Calculated properties

C8H6BrN3O2 [P-1, #2], (001) plane strained biaxially by +2.4% by r2SCAN+D3(BJ) => mean atomic volume 11.0 A^3/atom [lab value: unstrained C8H6BrN3O2 (P-1): volume 11.27 Å³/atom (298 K, diffraction)]
thortveitite (scandium disilicate) by GGA-PBEsol => mean atomic volume 11.5 A^3/atom [lab value: volume 11.47 Å³/atom (diffraction)]
copper silver aluminum oxide (Cu3AgAl4O8) [R-3m, #166] by HSE => mean atomic volume 10.2 A^3/atom
LaHI2 [R3m] by rVV10 => mean atomic volume 30.4 A^3/atom
cesium rubidium oxide (CsRbO2) [C2/c, #15] by SevenNet-l3i5 (machine-learned potential) => mean atomic volume 24.9 A^3/atom
calcium lead telluride (CaPb2Te3) [Immm, #71], +1% uniaxial strain parallel to [010] by GGA-PBEsol => mean atomic volume 33.1 A^3/atom
rubidium rhodium selenide (RbRhSe2) [R-3m, #166] by PBE0 => mean atomic volume 23.8 A^3/atom
manganese aluminum titanium oxide (MnAl2TiO6) [R3, #146], (0001) plane strained biaxially by +0.5% by r2SCAN+rVV10 (remark: not the ground state) => mean atomic volume 9.5 A^3/atom
vanadium nickel silicide (VNiSi) [Pnma, #62], (010) plane strained biaxially by -1% by GGA-PBEsol => mean atomic volume 11.8 A^3/atom
AlIn intermetallic [Pmmn, #59] by PET-OMAD-S (machine-learned potential) => mean atomic volume 22.4 A^3/atom
Au2 Hg1 S1 Se3 Si1 [Cm, #8] by r2SCAN-L => mean atomic volume 25.8 A^3/atom
Ba5Sb2OSe [P4/mmm] by HSE => mean atomic volume 37.1 A^3/atom
Sc4PdPt2Ga intermetallic [R-3m, #166] by HSE12s => mean atomic volume 18.1 A^3/atom
LiAg4Zn4 intermetallic [I4/mmm, #139] by HSE => mean atomic volume 15.9 A^3/atom
TaCu3Al2 intermetallic [P6_3/mmc, #194] by HSE => mean atomic volume 13.8 A^3/atom
barium vanadium oxide (Ba5V5O14) [P-3m1, #164], (0001) plane strained biaxially by +1.5% by PET-OMat-S (machine-learned potential) => mean atomic volume 15.5 A^3/atom